Calculated properties

r²SCAN gives hexagonal Y2PtAs2 (yttrium platinum arsenide) [P63mc, hexagonal] an average volume per atom of 22.2 Å3/atom.
r2SCAN+rVV10 predicts that NiMnTe3 [Cm] has an average volume per atom of 23.5 Å3/atom.
rev-vdW-DF2 gives Ta2MoS8 [Pban] an average volume per atom of 24.2 Å3/atom.
r2SCAN+rVV10 predicts that Ag3InGeO5 [P-1] has an average volume per atom of 13.9 Å3/atom.
r²SCAN predicts that FeIr3 [P63/mmc] has an average volume per atom of 13.8 Å3/atom.
r2SCAN+rVV10 predicts that triclinic Mg3WP4 (magnesium tungsten phosphide) [P-1, triclinic] has an average volume per atom of 18.0 Å3/atom.
r²SCAN gives orthorhombic Sr2Sc2O5 (strontium scandium oxide) [Pbcm, orthorhombic] an average volume per atom of 14.9 Å3/atom.
r²SCAN gives rhombohedral ScMoN2 (scandium molybdenum nitride) [R-3, rhombohedral] an average volume per atom of 11.0 Å3/atom.
r2SCAN+U gives orthorhombic MnAlZrO5 (manganese aluminum zirconium oxide) [Cmc21, orthorhombic] an average volume per atom of 11.8 Å3/atom.
r²SCAN gives monoclinic Ni3ScF15 (nickel scandium fluoride) [C2, monoclinic] (treated as non-magnetic) an average volume per atom of 11.5 Å3/atom.
r2SCAN+rVV10 predicts that monoclinic Gd2PdAuSe5 (gadolinium palladium gold selenide) [P21/m, monoclinic] has an average volume per atom of 22.5 Å3/atom.
r²SCAN gives orthorhombic Gd2Mg2O5 (gadolinium magnesium oxide) [Pnma, orthorhombic] an average volume per atom of 12.9 Å3/atom.
r2SCAN+rVV10 predicts that Cs8MnGa7O16(OH)4 [P1] has an average volume per atom of 16.8 Å3/atom.
r²SCAN gives CaBi2SiO6 [P21] an average volume per atom of 14.1 Å3/atom.
r2SCAN+rVV10 gives monoclinic AuSbS3 [C2/m, monoclinic] an average volume per atom of 23.9 Å3/atom.
r2SCAN+U predicts that triclinic Co2GaF7 (cobalt gallium fluoride) [P-1, triclinic] has an average volume per atom of 11.5 Å3/atom.
r²SCAN gives rhombohedral PtGeO3 [R-3m, rhombohedral] an average volume per atom of 12.1 Å3/atom.
r2SCAN+rVV10 predicts that monoclinic Mn2CrSbS6 [C2/c, monoclinic] has an average volume per atom of 20.3 Å3/atom.
r²SCAN gives orthorhombic ZnGa2SiO6 [Cmcm, orthorhombic] an average volume per atom of 10.1 Å3/atom.
r²SCAN gives Ti3NbC4 [Cmmm] an average volume per atom of 10.4 Å3/atom.
r2SCAN+U predicts that triclinic Ba2NiPdO5 (barium nickel palladium oxide) [P-1, triclinic] has an average volume per atom of 15.4 Å3/atom.
r²SCAN predicts that rhombohedral Be6C2O3 [R-3c, rhombohedral] has an average volume per atom of 13.8 Å3/atom.
r2SCAN+rVV10 predicts that tetragonal Zn2HfSnN4 (zinc hafnium tin nitride) [I-4, tetragonal] has an average volume per atom of 13.4 Å3/atom.
r²SCAN predicts that rhombohedral TlF2 (thallium fluoride) [R-3m, rhombohedral] has an average volume per atom of 16.7 Å3/atom.
r2SCAN+rVV10 predicts that CrGeTe3 [Fdd2] has an average volume per atom of 28.1 Å3/atom. Experiment gives CrGeTe3 (R-3) a volume of 27.36 Å³/atom (270 K, diffraction).
r²SCAN predicts that Sr2AuGaS4 [P42/mmc] (no spin) has an average volume per atom of 26.4 Å3/atom.
r2SCAN+rVV10 gives monoclinic Mg2Ti2Se5 (magnesium titanium selenide) [C2/c, monoclinic] an average volume per atom of 21.1 Å3/atom.
r2SCAN+rVV10 predicts that trigonal HoMnPS [P3m1, trigonal] has an average volume per atom of 21.6 Å3/atom.
r2SCAN+rVV10 predicts that trigonal MnScAlSe4 (manganese scandium aluminum selenide) [P3m1, trigonal] has an average volume per atom of 24.2 Å3/atom.
r2SCAN+rVV10 predicts that trigonal intermetallic MgPdBi2 [P3m1, trigonal] has an average volume per atom of 25.1 Å3/atom.
r²SCAN gives trigonal Al3C (aluminum carbide) [P-3m1, trigonal] an average volume per atom of 14.3 Å3/atom.
HSE predicts that CaZn3Fe8O16 [C2] has an average volume per atom of 11.0 Å3/atom.